compound, space group, system, theory, remark, calculated min. direct gap [eV], measured
ordered Hf0.5Zr0.5O2, Pc, -, PBE0@PBE, -, 6.967, -
Li6O2ClBr, P4/mmm, +2% (001) biaxial strain, r2SCAN meta-GGA, -, 5.277, -
Sc2GeSiO7, Cm, "under biaxial strain of +3% in the (001) plane, other dimensions fixed", DFT (PBE), -, 4.253, -
SnGa2CdO6, P-3m1, -, HSE06 hybrid DFT, -, 0.667, -
Mo2AlAgO8, P2/c, -, HSE06@PBE, -, 3.767, -
BiSbS2I2, Pmn2_1, +0.5% strain applied along the [100] axis, PBE+D3(BJ), -, 1.653, -
SrIn2SbP, P63mc, +1% uniaxial strain along [0001], PBE0@PBE, "doubtful: the step to a band edge, which was taken from another method's bands, may not hold here", 0.541, -
ordered AlSe0.5S0.5, P-6m2, -, GW (G₀W₀@PBE), -, 3.277, -
orthorhombic lanthanum scandium oxide, Pnma, -, DFT (PBE), -, 4.181, band gap 6.0 eV (onset of optical conductivity)
A-type scandium sesquioxide, -, "uniaxial strain ∥ [11-20]: +3.6%, transverse dimensions constant", DFT (PBEsol), -, 3.669, "unstrained Sc2O3 (cubic, Ia-3): band gap 6.0 eV"
BiSbSeTe2, -, sheet, DFT (PBEsol), -, 1.026, -
Tl2As2SnS6, P-3, +0.5% uniaxial strain along [0001], DFT (PBE), -, 1.149, "unstrained Tl2As2SnS6 (P-3): band gap 1.68 eV (powder, diffuse reflectance)"